Calculated properties

When GaN (P63mc) is measured, the formation enthalpy is -100 kJ/mol. At the PET-OMat-S (machine-learned potential) level, tetragonal GaN (P4$_2$/mnm, tetragonal) shows a formation energy of -0.47 eV/atom.

According to PET-MAD-S 1.6 (machine-learned potential), orthorhombic RbKInF$_5$ (Pmmm, orthorhombic) has a formation energy of -2.93 eV/atom.